First-principles data

With r2SCAN, we obtain for YTa2O5N (space group P21) a bulk modulus B0 of 192 GPa. Calculations on AgBiHfTiO6 (space group R3) with r2SCAN yield a bulk modulus B0 of 119 GPa. Calculations on Hf3Al3C5 (space group R3m) with r2SCAN yield a bulk modulus B0 of 210 GPa. Calculations on Y3Ta3NiOsIr4Sb6 (space group Pmm2) with r2SCAN yield a bulk modulus B0 of 143 GPa. With r2SCAN, we obtain for NbMnB4 (space group Immm) a bulk modulus B0 of 228 GPa. With r2SCAN, we obtain for Ra6IrPt2 (space group C2/m) a bulk modulus B0 of 13 GPa. Calculations on bismuth copper oxyselenide (space group P4/nmm) with r2SCAN+rVV10 yield a bulk modulus B0 of 91 GPa. In the lab, it shows a bulk modulus of 83 GPa (powder, synchrotron XRD in diamond anvil cell). With r2SCAN+U, we obtain for Cs5Tl3Ni8Cr12O48 (space group R3) a bulk modulus B0 of 55 GPa. Calculations on LiGaSi2SeS (space group P-3m1) with r2SCAN+rVV10 yield a bulk modulus B0 of 45 GPa. With r2SCAN+rVV10, we obtain for Cu2WSe4 (space group I-42m) a bulk modulus B0 of 29 GPa. With r2SCAN, we obtain for ordered TiGe0.25Si0.75 (space group P21/m) a bulk modulus B0 of 150 GPa. Calculations on BaLa2Si2S2 (space group R-3m) with r2SCAN yield a bulk modulus B0 of 67 GPa. Calculations on Ra2Sn (space group Fm-3m) with r2SCAN yield a bulk modulus B0 of 18 GPa. Calculations on BaSrCeO4 (space group Pmc21) with r2SCAN yield a bulk modulus B0 of 99 GPa. With PBEsol, we obtain for LiCa2Ni3H9 (space group P-3m1) a bulk modulus B0 of 101 GPa. With r2SCAN+U, we obtain for Ca3Mn2W2O12 (space group P1) a bulk modulus B0 of 143 GPa. Calculations on pentaniobium trisilicide (space group I4/mcm) with r2SCAN yield a bulk modulus B0 of 205 GPa. With r2SCAN, we obtain for tin tungstate (space group Pnna) a bulk modulus B0 of 82 GPa. When it is measured, the bulk modulus is 73.6 GPa (synchrotron powder XRD in a diamond-anvil cell). Calculations on AgTe4 (space group C2) with r2SCAN+rVV10 yield a bulk modulus B0 of 28 GPa. Calculations on Cs2TlSb7 (space group P-1) with r2SCAN+rVV10 yield a bulk modulus B0 of 10 GPa. Calculations on Lu7BiMo4O24 (space group C2) with r2SCAN+U yield a bulk modulus B0 of 128 GPa. Calculations on HgCd2ZnSe4 (space group I-4) with r2SCAN+rVV10 yield a bulk modulus B0 of 57 GPa. Calculations on NaW3Te3 (space group P63/m) with r2SCAN+rVV10 yield a bulk modulus B0 of 42 GPa. Calculations on ZnAlAsTe (space group R3m) with r2SCAN+rVV10 yield a bulk modulus B0 of 64 GPa.